When TiCu2Al [Pm-3m] is calculated with PBEsol, the E<sub>f</sub> is -0.21 eV atom⁻¹. When AlB<sub>4</sub>P<sub>5</sub> [R3m, no. 160] is calculated with MS-B86bl, the calculated VBM–CBM gap is 0.00 eV. We ran PBEsol on Ta<sub>3</sub>NbRu<sub>3</sub>Co [Amm2, no. 38] (sheared by +1.5% between the [100] and [001] axes) and found that its E<sub>strained</sub> − E<sub>unstrained</sub> is 0.657 meV atom⁻¹ and its σ<sub>shear</sub> is 0.886 GPa. We ran r2SCAN+D3(BJ) on TaWMo2S8 [P3m1] and found that its ρ is 6.157 g cm⁻³, its mean distance to the closest neighbouring atom is 2.417 Å, its lattice parameter a is 3.208 Å, its unit-cell parameter c is 24.61 Å and its Mo-site bond length averaged over the 6 nearest neighbours is 2.409 Å. We ran PET-OMat-S (machine-learned potential) on Pt<sub>3</sub>Cu<sub>5</sub> [I-4m2, no. 119] and found that its E<sub>f</sub> is -0.14 eV atom⁻¹. When CO<sub>2</sub> [P4<sub>2</sub>/mnm, no. 136] (external pressure of 2 GPa) is calculated with HSE06+D3, the lowest optical-branch frequency at the BZ center (negative for an imaginary mode) is 114.9 cm⁻¹. When SiSe<sub>2</sub> [P6<sub>3</sub>/mmc, no. 194] is calculated with rVV10, the E − E(C2221) is 354.3 meV atom⁻¹. We ran r2SCAN on Mn4CdGaC2 [P-6m2] (on the lattice of Mn4ZnGaC2) and found that its calculated VBM–CBM gap is 0.00 eV. When Ca<sub>3</sub>ZnO [Pm-3m, no. 221] is calculated with HISS, the density of states N(E) averaged over approximately E<sub>F</sub> ± 0.2 eV is 0.408 states/eV per atom. When In2Si2O7 [C2/m] (+2% uniaxial strain along [001]) is calculated with GW (G0W0 from PBEsol), the calculated smallest direct gap is 4.979 eV. We ran HSE06 on Zr4InGaC2 [R-3m] and found that its density of states N(E) averaged over approximately E<sub>F</sub> ± 0.2 eV is 0.243 states/eV per atom. We ran r2SCAN on Ti<sub>3</sub>Ni<sub>4</sub>Ge<sub>2</sub>Si<sub>2</sub> [Immm, no. 71] and found that its density of states N(E) averaged over approximately E<sub>F</sub> ± 0.4 eV is 0.509 states/eV per atom. We ran PET-OMat-S (machine-learned potential) on ZrNbGaC [P-6m2, no. 187] and found that its lowest optical-branch frequency at the BZ center (negative for an imaginary mode) is 70.64 cm⁻¹. We ran PBEsol on TaMoN [P4/nmm, no. 129] (uniaxially strained by +2% along [001], zero transverse strain) and found that its density of states N(E) averaged over approximately E<sub>F</sub> ± 0.2 eV is 0.263 states/eV per atom, its E<sub>strained</sub> − E<sub>unstrained</sub> is 7.606 meV atom⁻¹ and its stress along the uniaxial loading direction (positive for tension) is 10.11 GPa. We ran r2SCAN on BaSrPt2Ge6 [Amm2] and found that its ρ is 8.250 g cm⁻³, its mean distance to the closest neighbouring atom is 2.691 Å, its lattice parameter a is 6.455 Å, its lattice constant b is 6.453 Å, its unit-cell parameter c is 10.16 Å and its mean first-shell distance ⟨R⟩ for the Ge site is 2.525 Å. When InS [P6<sub>3</sub>/mmc, no. 194] (external pressure of 4 GPa) is calculated with HSE06+D3, the average electron effective mass is 0.18 m₀. Measurements on InS (orthorhombic, Pnnm) at ambient pressure find an electron mass of 0.4 m_e. We ran PBEsol+SOC on Eu<sub>2</sub>Zn<sub>7</sub>Al [P-4m2, no. 115] (+2% strain applied along the [110] axis) and found that its highest spin magnetic moment among all atomic sites is 6.442 Bohr magnetons and its max. abs. orbital moment on a single atom is 0.473 Bohr magnetons. We ran HSEsol on AlTaNi<sub>2</sub> [P4/mmm, no. 123] and found that its calculated VBM–CBM gap is 0.00 eV. Experiment gives AlTaNi2 (Heusler, Fm-3m) a band gap of 0 eV (a metal, no gap). When Ag<sub>4</sub>PbBi [F-43m, no. 216] is calculated with SevenNet-l3i5 (machine-learned potential), the v<sub>L</sub> (polycrystal) is 2.760 km s⁻¹, the polycrystalline shear wave velocity is 1.037 km s⁻¹ and the elastic Debye temperature θ<sub>D</sub> is 124.5 K. When Cr2C [Fddd] (-1.5% biaxial strain in the (001) plane) is calculated with r2SCAN, the lattice parameter a is 4.032 Å, the lattice constant b is 7.249 Å, the unit-cell parameter c is 14.17 Å, the ρ is 7.439 g cm⁻³, the mean distance to the closest neighbouring atom is 2.098 Å and the minimum first-shell distance around C is 2.074 Å. We ran r2SCAN+D3(BJ) on C7H9NO2S [P1] (at 2 GPa) and found that its lattice parameter a is 4.790 Å, its lattice constant b is 7.988 Å, its unit-cell parameter c is 9.461 Å, its ρ is 1.673 g cm⁻³, its mean distance to the closest neighbouring atom is 1.158 Å and its minimum first-shell distance around N is 1.016 Å. As measured, C7H9NO2S (P1) has a = 5.156, b = 8.325, c = 9.858 Å (single crystal, 295 K, single-crystal X-ray diffraction, on the paper's own axes). We ran SevenNet-0 (machine-learned potential) on SrAu<sub>3</sub>Ni<sub>2</sub> [P6/mmm, no. 191] and found that its lowest optical-branch frequency at the BZ center (negative for an imaginary mode) is 36.08 cm⁻¹. When rock-salt InAs (external pressure of 1 GPa) is calculated with GFN1-xTB (tight binding), the mean atomic volume is 19.3 Å³/atom. In the lab, InAs (F-43m) at ambient pressure shows a volume of 27.79 Å³/atom (diffraction). When Gd<sub>2</sub>MoO<sub>6</sub> [I-42m, no. 121] is calculated with MVS, the magnetic moment is 1.56 μB per atom.